Computed values

Formula, Symmetry, System, Theory, Remark, Result, measured
Al2TaNbO8, Cm, +1.5% biaxial strain in the (001) plane, WC, -, calculated minimum vertical band gap 3.689 eV, -
monoclinic SnNiAg2, Pm, -, WC, -, DOS near EF (about ±0.2 eV) 0.403 states/eV per atom, -
rhombohedral Zn2AsF, R3m, P = 10 GPa, r2SCAN, -, calculated bandgap energy 0.84 eV, -
LiCl, Pm-3m, -, PBE, -, energy relative to the rock-salt phase 282.4 meV atom⁻¹, -
orthorhombic FeVSi, Pnma, -, PBE, -, largest on-site spin moment 0.210 Bohr magnetons, -
rhombohedral Hg5S2Se2Te, R3m, -, PBE+D3, doubtful: it includes the strain energy of another functional's geometry, formation energy from the elements -0.13 eV/atom, -
monoclinic GeSi2O6, C2, -, rigid-ion Morse (force field), -, atomic volume 13.7 Å³ per atom, -
tetragonal Al2Ga4P3Sb3, P-4m2, -2.4% strain applied along the [110] axis, PBE, doubtful: the gap is so narrow that the bands may be inverted, me* 0.05 m0, -
L11 CuNi, R-3m, -, PBE, doubtful: it includes the strain energy of another functional's geometry, formation energy from the elements 0.04 eV/atom, -
rhombohedral Nb2Na2O3Se3, R3, -, PBE, -, atomic volume 18.6 Å³ per atom, -
orthorhombic CdCsF2I, Pmmm, -, PBE, -, minimum optical phonon frequency ω_min at the Γ point (imaginary modes negative) 17.91 1/cm, -
orthorhombic Zr2SrBaO6, Imm2, -1.2% strain applied along the [001] axis, PBE, -, atomic volume 14.6 Å³ per atom, -
wurtzite gallium(III) antimonide, P6_3mc, -2% equibiaxial strain in (10-10), PBEsol, -, E_strain 8.214 meV atom⁻¹; mean in-plane stress (negative in compression) -2.309 GPa, -
spinel Rh2CdO4, -, constrained to the ZnRh2O4 lattice, PBE, -, calculated minimum vertical band gap 0.949 eV, -
Heusler GaMnCo2, Fm-3m, -, SevenNet-l3i5 (machine-learned potential), -, atomic volume 11.7 Å³ per atom, -
trigonal Ga3InTe2Se2, P3m1, "(0001) plane strained biaxially by -2.4%, remaining dimensions unchanged", vdW-DF-cx, -, calculated minimum vertical band gap 0.664 eV, -
rhombohedral Ni2FeTeO6, R3, -, HSE06, not the ground state, net magnetization 0.80 μB/atom, -
trigonal TlAgSe2, P3m1, -, vdW-DF-cx, doubtful: it includes the strain energy of another functional's geometry, formation energy from the elements -0.04 eV/atom, -
cubic Ag2Se (silver(I) selenide), Pn-3m, -, PBE+D3, without LO-TO splitting, highest Γ-point phonon frequency 277 1/cm, -
rhombohedral Mg2PBr, R3m, -, PBE0@PBE, -, calculated minimum vertical band gap 1.882 eV, -
rock-salt NaCl, -, -, PBE, -, calculated minimum vertical band gap 4.993 eV, band gap = 8.5 eV
cubic Cr4Mn3SrO12, Im-3, -, PBE+U, -, formation energy from the elements -2.30 eV/atom, -
zinc-blende gallium(III) arsenide, F-43m, +3% strain applied along the [110] axis, PBE, -, atomic volume 24.4 Å³ per atom, unstrained GaAs (F-43m): volume = 22.59 Å³/atom (diffraction)
tetragonal Ti2CaBaO6, P4/mmm, +0.8% strain applied along the [110] axis, PBE, -, me* 0.60 m0, -